First-principles data

Crystal; Symmetry; System; Functional; Remark; Result; experiment
A15 PtNb₃; -; -; MS2; -; density of electronic states g(E) within roughly 0.4 eV on either side of the Fermi level 1.094 states/eV per atom; -
4H-SnS2; P63mc; sheet, 4 layers; PBE+D3(BJ); doubtful; conduction band minimum below the vacuum level 5.34 eV; SnS2 (P-3m1): electron affinity 4.2 eV
AgHf2Sb3; P-4m2; Nb substituting for Hf, 1 in 8; DFT (PBE); -; density of electronic states g(E) within roughly 0.4 eV on either side of the Fermi level 0.495 states/eV per atom; -
trigonal Na₃Cl₂I; #164; -; DFT (PBEsol); -; harmonic mean of the directional hole effective masses 0.761 m_0; -
MgBr₂; -; 2D sheet; PW91; -; VBM depth below vacuum 7.47 eV; -
triclinic Ni₃Fe₃Se₈; #2; Co-for-Ni substitution (Co_{Ni}) (7-fold site), substituted fraction x = 1/6; DFT-LDA; doubtful; net spin magnetic moment per cell 3.256 μB; -
trigonal ordered Hf₀.₅Zr₀.₅S₂; #164; -; r2SCAN+D3(BJ); -; volume 22.6 Å^3/atom; -
tetragonal Si₂CGe; #115; -; DFT (PBEsol); -; density of electronic states g(E) within roughly 0.4 eV on either side of the Fermi level 0.139 states/eV per atom; -
rhombohedral C; #166; neutral Li interstitial (Liᵢ), calculated in a cell of 36 atoms; rVV10; -; maximum host-atom displacement 0.073 Å; -
c-Si(001) surface; -; H-terminated 9.5 Å slab; HSE06 hybrid DFT; -; VBM depth below vacuum 5.55 eV; -
rhombohedral PbB₂GeO₆; #148; Bi-for-Pb substitution (Bi_{Pb}), substituted fraction x = 1/4; DFT-LDA; -; "net spin magnetic moment per cell 1 μB; maximum local spin moment 0.840 μB"; -
orthorhombic Al₂NiTi₃Zr₃; #38; -; DFT (PBEsol); -; "theoretical density 5.507 g cm⁻³; mean nearest-neighbour distance 2.667 Å; lattice parameter a 3.177 Å; b 13.21 Å; cell parameter along the c axis 7.613 Å; average distance from Zr to its 2 nearest neighbors 2.664 Å"; -
tetragonal GaBaLiP₂; #119; -; PBE+D3; -; average electron effective mass 0.27 m_0; -
CoPdNi; P3m1; -; DFT (PBE); -; net magnetization 0.93 Bohr magnetons per atom; -
trigonal AlCo₂(11-20) surface; #164; 5.9 Å slab; EAM (force field); -; surface energy per unit area 1.59 J/m2; -
trigonal Sn₂CuAu(10-10) surface; #164; 14.9 Å slab; DFT (PBE); -; work function 4.21 eV; -
rocksalt PbTe; #225; Se-for-Te substitution (Se_{Te}), substituted fraction x = 1/16; SevenNet-l3i5 (machine-learned potential); -; energy of substitution -0.22 eV; -
Hf3Ru3BiAs2; P3; -; PET-OMat-S (machine-learned potential); -; volume 17.8 Å^3/atom; -
tetragonal BaO₂(001) surface; #139; 6.9 Å slab; DFT (PBEsol); -; surface energy per unit area 0.29 J/m2; -
tetragonal ordered Ge₀.₅Si₀.₅O₂(100) surface; #113; 4.3 Å slab; DFT (PBEsol); -; calculated band gap 3.11 eV; -
trigonal ordered GaTe₀.₅Se₀.₅; #156; 2D sheet, 4-layer; optB88-vdW; -; calculated direct gap E_g,dir 0.396 eV; GaTe0.5Se0.5 (alloy, monoclinic, C2/m): band gap 1.8 eV (nanostructure, photoluminescence)
1T-SnSe2; P-3m1; sheet, 3 layers; HSEsol; -; VBM depth below vacuum 6.48 eV; -
hexagonal FeNi; #187; -; DFT (PBE); -; "lattice parameter a 2.511 Å; cell parameter along the c axis 4.128 Å; theoretical density 8.435 g cm⁻³; mean nearest-neighbour distance 2.511 Å; shortest nearest-neighbor distance 2.511 Å"; FeNi (tetrataenite, P4/mmm): density 8.28 g/cm³
NiCu2; I4/mmm; -; DFT (PBEsol); -; "lattice parameter a 2.499 Å; cell parameter along the c axis 10.59 Å; theoretical density 9.325 g cm⁻³; mean nearest-neighbour distance 2.481 Å; shortest nearest-neighbor distance 2.481 Å"; -